Y2Rh2IrAuHg2 [Pmmm], (112) surface
functional: r²SCAN+rVV10
work function: 4.31 eV

zinc-blende cobalt mononitride
functional: DFT-r2SCAN
largest atom-resolved magnetic moment: 1.12 μB
saturation magnetic polarisation J_s: 0.00 T
magnitude of the spin polarization at the Fermi level: 0.00 %
magnetic energy difference ΔE = E_other − E_FM (lowest-energy other order): -37.1 meV per magnetic atom

Ba₂ZnMoO₆ [No. 166]
functional: DD-r²SCANH with spin-orbit coupling
bandgap difference (lowest direct − fundamental, DD-r2SCANH): 0.04 eV

Ta₉Ir₂Cu [No. 165], (011̄1) facet
functional: DFT-r2SCAN
surface energy γ: 2.98 J/m²

Ti₂Zn₃Sn [No. 194]
functional: DFT-r2SCAN
volume per atom: 16.3 A^3/atom

MnP-type platinum monogermanide [No. 62]
functional: DFT-PBEsol
enthalpy of formation: -0.51 eV per atom
measured: formation enthalpy = -91 kJ/mol (by direct synthesis calorimetry)

Ta₂Cr₄SiC₄P [No. 51]
functional: DFT-r2SCAN
enthalpy of formation: -0.31 eV per atom

PdGa₂O₅ [No. 12]
functional: DFT-r2SCAN
enthalpy of formation: -1.46 eV per atom

V₂CrH₆ [No. 71]
functional: DFT-PBEsol
volume per atom: 5.9 A^3/atom

Zn₂SnO₃(CO₃) [No. 10]
functional: PET-MAD, harmonic, on a structure that the potential relaxed and DFT didn't
lowest zone-center optical phonon frequency (MLIP, imaginary shown as negative): -23 1/cm
highest zone-centre mode wavenumber from an ML force field neglecting LO/TO splitting: 1664 1/cm
MLIP-predicted frequency of the softest cell-doubling mode (negative for an unstable mode): -23 1/cm
imaginary soft-mode frequency from an ML potential (most negative value, 0 if none): -23 1/cm
phonon ω_max (MLIP): 1664 1/cm

Hg7BeSe8 [F-43m], (100) surface
functional: r²SCAN+rVV10
surface energy γ: 0.21 J/m²

Mn2FeN2 [I4/mmm], (110) surface
functional: DFT-r2SCAN
surface energy γ: 0.94 J/m²

cobalt monoarsenide [No. 62]
functional: DFT-r2SCAN
first-stage gravimetric S uptake capacity: 24.0 %

SrB₂O₃(OH)₂ [No. 13]
functional: r²SCAN+rVV10
volume per atom: 8.9 A^3/atom

Co11Ni2Ga3 [R-3m]
functional: DFT-r2SCAN
largest atom-resolved magnetic moment: 2.12 μB
saturation magnetic polarisation J_s: 1.34 T
magnitude of the spin polarization at the Fermi level: 56 %
magnetic energy difference ΔE = E_other − E_FM (lowest-energy other order): 54 meV per magnetic atom

Ag₂NbO₃ [No. 28]
functional: r²SCAN+rVV10
magnetic moment per atom: 0.00 Bohr magnetons per atom

W₂Be₂C₃ [No. 194]
functional: DFT-r2SCAN
ρ: 11.35 g/cm3
formation energy with respect to competing phases: 177 meV per atom
cohesive energy of the solid: 6.67 eV per atom
N(E_F): 0.17 per eV per atom

Ti6Ge [P-6m2]
functional: DFT-r2SCAN
volume per atom: 16.5 A^3/atom

NiZr₂O₅ [No. 15]
functional: r²SCAN+U
enthalpy of formation: -3.14 eV per atom

CrV₃O₇ [No. 2]
functional: r²SCAN+U
remark: the magnetic order is undecided
largest atom-resolved magnetic moment: 2.42 μB
saturation magnetic polarisation J_s: 0.74 T
magnetic energy difference ΔE = E_other − E_FM (lowest-energy other order): 0.0 meV per magnetic atom

tetragonal Mo5Si3 [I4/mcm], (110) surface
functional: DFT-r2SCAN
work function: 4.78 eV

Hf3Pd4Ge [Im-3m]
functional: r²SCAN-L
magnetic moment per atom: 0.00 Bohr magnetons per atom

Mn₄Co₈Si₂AsP [No. 123]
functional: DFT-r2SCAN
enthalpy of formation: -0.39 eV per atom

Mg₂CrBi [No. 129]
functional: r²SCAN+rVV10
enthalpy of formation: 0.12 eV per atom

La₂CuAlO₆ [No. 155]
functional: r²SCAN+U
theoretical electronic band gap: 1.16 eV

Mg2PdPt [I4/mmm]
functional: revTPSS
enthalpy of formation: -0.72 eV per atom

PtIn₂Se₅ [No. 166]
functional: r²SCAN+rVV10
theoretical electronic band gap: 0.00 eV

SrSc₂O₂ [No. 65]
functional: DFT-r2SCAN
ρ: 3.42 g/cm3
formation energy with respect to competing phases: 63 meV per atom
cohesive energy of the solid: 5.62 eV per atom
N(E_F): 0.39 per eV per atom

calcite-type magnesium carbonate
functional: derived from diffusion Monte Carlo on cohesion (with LDA's fixed nodes) and from the RPA on formation and cohesion (on r²SCAN's orbitals)
RPA underestimation of the cohesive energy: 0.31 eV per atom

NaOsO3 [Pnma]
functional: DFT-r2SCAN
volume per atom: 10.8 A^3/atom

BaNi₂SiO₆ [No. 166]
functional: PET-OMat, harmonic, on a structure that the potential relaxed and DFT didn't
lowest zone-center optical phonon frequency (MLIP, imaginary shown as negative): 39 1/cm
highest zone-centre mode wavenumber from an ML force field neglecting LO/TO splitting: 961 1/cm
MLIP-predicted frequency of the softest cell-doubling mode (negative for an unstable mode): -86 1/cm
imaginary soft-mode frequency from an ML potential (most negative value, 0 if none): -86 1/cm
phonon ω_max (MLIP): 961 1/cm

MnTi3N3 [P4/nmm]
functional: a learned potential, on a structure that the potential relaxed and DFT didn't
volume of the MLFF-optimized structure without DFT optimization: 9.80 A^3/atom
E_f (MLIP energy and geometry, not DFT-relaxed): -1.501 eV per atom
MLP-predicted formation energy with respect to competing phases for a structure relaxed by the MLP only, without DFT: 38 meV per atom